Simulation summary

Calculations on Ge2SiC in P-4m2, No. 115 (biaxially strained by +3% in the (001) plane) with DFT (PBEsol) yield a bulk modulus of 93 GPa. Calculations on ZrRuSb in F-43m with DFT (LDA) yield a lowest optical phonon at the zone centre (negative if imaginary) of 165.1 cm⁻¹. With PET-OMAD-S (machine-learned potential), we obtain for Nb3Sb in Pm-3n, No. 223 a Poisson's ratio (Hill average) of 0.286, a longitudinal speed of sound in a polycrystal of 5.467 km/s, a transverse speed of sound in a polycrystal of 2.995 km/s and an elastic Debye temperature of 379.5 K. When it is measured, the Debye temperature is 345 K (by calorimetry). Calculations on RuIrCuAg in P4mm, No. 99 with DFT (PBEsol) (remark: without LO-TO splitting) yield a highest zone-center phonon of 253 cm-1. Calculations on InAl2N3 in I-4m2, No. 119 with DFT (PBEsol) yield an electron effective mass of 0.21 m_e. Calculations on Nb in Im-3m with DFT (PBEsol) yield a bulk modulus of 183 GPa. When it is measured, the bulk modulus is 170.3 GPa (bcc). With DFT (PBEsol), we obtain for 3C-SiC (uniaxially strained by +1.2% along [110]) (remark: without LO-TO splitting) a highest zone-center phonon of 788 cm-1. Measurements on unstrained SiC (3C (zinc blende), F-43m) find a highest zone-centre phonon of 797.5 cm⁻¹ (292 K, FTIR reflectance). Calculations on Cu2O in Pn-3m with PET-OMAD-S+D3(BJ) (machine-learned potential) yield a volume of 12.2 Å³/atom. In experiments on it, the volume is 12.96 Å³/atom (diffraction). With DFT (PBEsol), we obtain for β-cristobalite-type GeO2 in I-42d, No. 122 a shear modulus (Hill average) of 17.00 GPa, a Young's modulus (Hill average) of 42.03 GPa, an elastic constant C11 of 59.69 GPa, an elastic constant C12 of -6.36 GPa and an elastic constant C13 of 22.43 GPa. Measurements on GeO2 (amorphous, vitreous) find a shear modulus of 18.1 GPa (298 K) and a Young's modulus of 43.3 GPa (298 K). Calculations on GeSi3 in P-4m2, No. 115 (shear strain of +4.5% between the [110] and [001] directions) with PET-MAD-S 1.6 (machine-learned potential) yield an energy relative to the unstrained cell of 8.152 meV/atom and a shear stress of 2.859 GPa. With SevenNet-0 (machine-learned potential), we obtain for Ag2InGa in P4/mmm, No. 123 (remark: doubtful: it relaxed to a cell whose proportions differ from the given one's by over 8%) a formation energy of 0.00 eV/atom. Calculations on wurtzite SiGe ((0001) plane strained biaxially by +3.6%, remaining dimensions unchanged) with GFN1-xTB (tight binding) yield an energy relative to the unstrained cell of 30.12 meV/atom and a mean in-plane stress, positive in tension of 5.124 GPa.